Simulation summary

| crystal | symmetry | method | remark | result | experiment |
|---|---|---|---|---|---|
| Al4Sc2Sr6O15 | C2 | r²SCAN | - | gap slope with pressure 36.1 meV/GPa; calculated gap slope with log volume -4.19 eV; calculated least direct gap slope with log volume -4.43 eV; hydrostatic bulk modulus 116 GPa | - |
| HfY2O5 | C2/c | r²SCAN | - | gap slope with pressure 15.0 meV/GPa; calculated gap slope with log volume -2.25 eV; calculated least direct gap slope with log volume -2.04 eV; hydrostatic bulk modulus 151 GPa | - |
| C4H8CuF2N2O2 | P2_1/c | r2SCAN+rVV10 | - | gap slope with pressure -144 meV/GPa; calculated gap slope with log volume 2.23 eV; log moment slope with log volume 0.11; hydrostatic bulk modulus 15.5 GPa | - |
| C18H15AgN4O4 | P-1 | r2SCAN+rVV10 | - | gap slope with pressure -281 meV/GPa; calculated gap slope with log volume 3.37 eV; calculated least direct gap slope with log volume 3.12 eV; hydrostatic bulk modulus 12.0 GPa | - |
| MnHoO3 | P6_3cm | r2SCAN+U | 4f levels left out; 4f moments left out | gap slope with pressure 10.6 meV/GPa; calculated gap slope with log volume -1.80 eV; calculated least direct gap slope with log volume -1.80 eV; log moment slope with log volume 0.30; hydrostatic bulk modulus 169 GPa | - |
| Ga2TeS4 | I4/m | r2SCAN+rVV10 | - | gap slope with pressure -8.1 meV/GPa; calculated gap slope with log volume 0.21 eV; calculated least direct gap slope with log volume 1.31 eV; hydrostatic bulk modulus 26.5 GPa | - |
| In3SiF7 | Cm | r2SCAN+rVV10 | - | gap slope with pressure -203 meV/GPa; calculated gap slope with log volume 4.81 eV; calculated least direct gap slope with log volume 4.61 eV; hydrostatic bulk modulus 23.7 GPa | - |
| Fe2OF2 | C2/c | r2SCAN+U | - | gap slope with pressure 11.3 meV/GPa; calculated gap slope with log volume -1.24 eV; calculated least direct gap slope with log volume -1.11 eV; log moment slope with log volume 0.08; hydrostatic bulk modulus 110 GPa | - |
| PdCuSbSe3 | P2_12_12_1 | r²SCAN | - | gap slope with pressure -29.3 meV/GPa; calculated gap slope with log volume 1.13 eV; calculated least direct gap slope with log volume 1.38 eV; hydrostatic bulk modulus 38.6 GPa | - |
| CaSrTeSe | R3m | r2SCAN+rVV10 | - | gap slope with pressure -62.6 meV/GPa; calculated gap slope with log volume 2.75 eV; calculated least direct gap slope with log volume 1.67 eV; hydrostatic bulk modulus 43.9 GPa | - |
| Ba8In6O17 | C2/m | r²SCAN | - | gap slope with pressure -40.8 meV/GPa; calculated gap slope with log volume 3.38 eV; calculated least direct gap slope with log volume 3.38 eV; hydrostatic bulk modulus 82.8 GPa | - |
| VC10N2H8F3 | I222 | r2SCAN+rVV10 | - | gap slope with pressure 10.7 meV/GPa; calculated gap slope with log volume -0.33 eV; calculated least direct gap slope with log volume -0.36 eV; log moment slope with log volume 0.01; hydrostatic bulk modulus 31.3 GPa | - |
| WF5 | C2/c | r2SCAN+U+rVV10 | - | gap slope with pressure -24.9 meV/GPa; calculated gap slope with log volume 0.56 eV; calculated least direct gap slope with log volume 0.34 eV; log moment slope with log volume 0.00; hydrostatic bulk modulus 22.4 GPa | - |
| LaSeCl | Pnma | r2SCAN+rVV10 | - | gap slope with pressure -26.3 meV/GPa; calculated gap slope with log volume 1.87 eV; calculated least direct gap slope with log volume 1.87 eV; hydrostatic bulk modulus 71.0 GPa | - |
| ZnBa2As2 | Ibam | r2SCAN+rVV10 | - | gap slope with pressure -51.8 meV/GPa; calculated gap slope with log volume 2.24 eV; calculated least direct gap slope with log volume 1.91 eV; hydrostatic bulk modulus 43.3 GPa | - |
| K2ZnBr4 | P21 | r2SCAN+rVV10 | - | gap slope with pressure -19.3 meV/GPa; calculated gap slope with log volume 0.27 eV; calculated least direct gap slope with log volume 0.27 eV; hydrostatic bulk modulus 14.3 GPa | - |
| MnC10O2N8H8 | P-1 | r2SCAN+rVV10 | - | gap slope with pressure -102 meV/GPa; calculated gap slope with log volume 1.26 eV; calculated least direct gap slope with log volume 1.24 eV; log moment slope with log volume 0.00; hydrostatic bulk modulus 12.4 GPa | - |
| Bi2La2O7 | P2_1 | r²SCAN | - | gap slope with pressure -12.5 meV/GPa; calculated gap slope with log volume 1.31 eV; calculated least direct gap slope with log volume 1.31 eV; hydrostatic bulk modulus 105 GPa | - |
| SnK2As2Se6 | P-3 | r2SCAN+rVV10 | - | gap slope with pressure 78.7 meV/GPa; calculated gap slope with log volume -2.11 eV; calculated least direct gap slope with log volume -2.44 eV; hydrostatic bulk modulus 26.9 GPa | - |
| CdMgS2 | Pmn2_1 | r²SCAN | - | gap slope with pressure 30.0 meV/GPa; calculated gap slope with log volume -1.59 eV; calculated least direct gap slope with log volume -1.25 eV; hydrostatic bulk modulus 53.0 GPa | - |
| MnCu3Se2S2 | Cmm2 | r²SCAN | - | gap slope with pressure -88.6 meV/GPa; calculated gap slope with log volume 3.57 eV; calculated least direct gap slope with log volume 3.07 eV; log moment slope with log volume -0.12; hydrostatic bulk modulus 40.3 GPa | - |
| BiSbF8 | P2_1/m | r2SCAN+rVV10 | - | gap slope with pressure -23.2 meV/GPa; calculated gap slope with log volume 0.85 eV; calculated least direct gap slope with log volume 0.60 eV; hydrostatic bulk modulus 36.4 GPa | - |
| huanzalaite (WMgO4) | - | r²SCAN | - | gap slope with pressure 6.6 meV/GPa; calculated gap slope with log volume -0.98 eV; calculated least direct gap slope with log volume -1.23 eV; hydrostatic bulk modulus 149 GPa | pressure slope of the gap = 13 meV/GPa (wolframite, single crystal, direct gap, approximate slope, up to 10 GPa, optical absorption), bulk modulus = 160 GPa (wolframite, powder, high-pressure x-ray diffraction) |
| Ga2O3 | P6_3/mmc | r²SCAN | - | gap slope with pressure 43.3 meV/GPa; calculated gap slope with log volume -9.28 eV; calculated least direct gap slope with log volume -9.28 eV; hydrostatic bulk modulus 214 GPa | Ga2O3 (β, C2/m): bulk modulus = 202 GPa |